Computed values

La2O3Y (P-3m1), +2.4% biaxial strain in the (0001) plane by GAM => average DOS within approximately ±0.2 eV of the Fermi level 0.567 states/eV per atom, strain energy 8.526 meV atom⁻¹, avg. in-plane stress (+ = tension) 4.113 GPa
CaIn5Pt (P4/mmm) by optPBE-vdW => average DOS within approximately ±0.2 eV of the Fermi level 0.376 states/eV per atom
PdPtSTe3 (P3m1) by rev-vdW-DF2 => average DOS within approximately ±0.2 eV of the Fermi level 0.522 states/eV per atom
Al2Hf3Zn (P4/mmm) by r2SCAN+rVV10+SOC => average DOS within approximately ±0.2 eV of the Fermi level 0.757 states/eV per atom
ScSbSe (P4/nmm), +4.5% uniaxial strain along [001] by WC => average DOS within approximately ±0.2 eV of the Fermi level 0.441 states/eV per atom
AlPd2Pt (P4/mmm) by r2SCAN-L => average DOS within approximately ±0.2 eV of the Fermi level 0.804 states/eV per atom, average electron speed at the Fermi level 3.613 10⁵ m/s
Ir2Mg3Si2Zn (P3m1) by HSE06 => average DOS within approximately ±0.2 eV of the Fermi level 0.166 states/eV per atom
PdSi (P213) by rSCAN => average DOS within approximately ±0.2 eV of the Fermi level 0.311 states/eV per atom
Nb4Co3Ir (I4/mmm), -1.5% uniaxial strain along [110] by PBEsol => average DOS within approximately ±0.2 eV of the Fermi level 0.947 states/eV per atom, strain energy 0.808 meV atom⁻¹, uniaxial stress σ (positive in tension) -1.205 GPa
AuPd3 (I4/mmm), on the lattice of AuCu3 by PBEsol+SOC => average DOS within approximately ±0.2 eV of the Fermi level 1.247 states/eV per atom, average electron speed at the Fermi level 3.058 10⁵ m/s
TiFe2Ga (Fm-3m) by PBEsol => average DOS within approximately ±0.2 eV of the Fermi level 0.868 states/eV per atom, average electron speed at the Fermi level 1.978 10⁵ m/s, electron spin polarization in an energy window around EF -78.96 %, largest on-site spin moment 0.576 Bohr magnetons
HfS2Se2Sn (Cm) by GAM => average DOS within approximately ±0.2 eV of the Fermi level 0.106 states/eV per atom
Co2NiPt (P4/mmm) by r2SCAN => average DOS within approximately ±0.2 eV of the Fermi level 0.708 states/eV per atom, average electron speed at the Fermi level 4.249 10⁵ m/s, electron spin polarization in an energy window around EF -63.07 %, largest on-site spin moment 2.088 Bohr magnetons
AuBe5-type HfNi5 by HSE06 (remark: doubtful: the cells may be in different spin or electronic states, so their differences needn't come from the stated change) => average DOS within approximately ±0.2 eV of the Fermi level 0.208 states/eV per atom
HfN2Sc2 (R-3m) by PBEsol => average DOS within approximately ±0.2 eV of the Fermi level 0.467 states/eV per atom, arithmetic mean of the Voigt and Reuss shear moduli 54.45 GPa, polycrystalline Young's modulus (Hill) 145.2 GPa, elastic tensor component C11 339.3 GPa, elastic tensor component C12 77.26 GPa, elastic tensor component C13 54.94 GPa
PdSbZr6 (Pm-3), on the lattice of Ti6PdSb by LDA (remark: doubtful) => average DOS within approximately ±0.2 eV of the Fermi level 0.540 states/eV per atom
Au2Mg2Y (I4/mmm), on the lattice of YAu2Al2 by HSE06 => average DOS within approximately ±0.2 eV of the Fermi level 0.473 states/eV per atom
Cs2HgI (Cmcm), on the lattice of Cs2HgBr by PBEsol => average DOS within approximately ±0.2 eV of the Fermi level 0.421 states/eV per atom
Cu3Al5 (Cmm2) by WC (remark: doubtful) => average DOS within approximately ±0.2 eV of the Fermi level 0.318 states/eV per atom
Pd4S (P-421c), +3.6% uniaxial strain along [100], other dimensions held by AM05 => average DOS within approximately ±0.2 eV of the Fermi level 0.572 states/eV per atom
Cu5W (R32) by PBEsol+SOC (remark: doubtful: the cells may be in different spin or electronic states, so their differences needn't come from the stated change) => average DOS within approximately ±0.2 eV of the Fermi level 0.859 states/eV per atom
BaGeMn (P4/nmm), -2% biaxial strain in the (100) plane by TM => average DOS within approximately ±0.2 eV of the Fermi level 0.901 states/eV per atom, electron spin polarization in an energy window around EF -30.92 %, largest on-site spin moment 3.622 Bohr magnetons [measured: unstrained BaGeMn (P4/nmm): ordered moment 3.7 μB (powder, for Mn, neutron diffraction)]
In2Al (C2/m) by PBEsol => average DOS within approximately ±0.2 eV of the Fermi level 0.441 states/eV per atom
Ga2IrSc (Cmcm), +1.5% uniaxial strain along [010] by HSE06 => average DOS within approximately ±0.2 eV of the Fermi level 0.474 states/eV per atom, strain energy 1.836 meV atom⁻¹, uniaxial stress σ (positive in tension) 2.279 GPa
Ag2Cu2Sn (I4mm) by r2SCAN-L => average DOS within approximately ±0.2 eV of the Fermi level 0.300 states/eV per atom
europium digermanide (EuGe2) (I4/mmm) by HSE06 => average DOS within approximately ±0.2 eV of the Fermi level 0.454 states/eV per atom, electron spin polarization in an energy window around EF 4.94 %, largest on-site spin moment 6.897 Bohr magnetons
IrPtGeSi (Pmc21) by HSE06 => average DOS within approximately ±0.2 eV of the Fermi level 0.105 states/eV per atom
AuB4 (R-3m) by PBEsol => average DOS within approximately ±0.2 eV of the Fermi level 0.280 states/eV per atom, intraband plasma frequency ωp (isotropic average) 5.060 eV, intraband plasma energy for polarisation parallel to the basal plane 5.204 eV, intraband plasma frequency ωp (E ∥ c) 4.761 eV, directionally averaged resistivity–mean free path product 12.25 10⁻¹⁶ Ω m², in-plane ρ0 × λ (⊥ c) 11.89 10⁻¹⁶ Ω m²
LaRu2RhB2 (Cmmm), on the lattice of YRu2RhB2 by revTPSS => average DOS within approximately ±0.2 eV of the Fermi level 0.472 states/eV per atom
AgBa2CuN (P4/mmm) by optB88-vdW => average DOS within approximately ±0.2 eV of the Fermi level 0.549 states/eV per atom
InN2SiZr4 (P-6m2) by PBEsol => average DOS within approximately ±0.2 eV of the Fermi level 0.407 states/eV per atom
Ag3Hg2 (C2/m), on the lattice of Au2Ag3 by HSE06 => average DOS within approximately ±0.2 eV of the Fermi level 0.225 states/eV per atom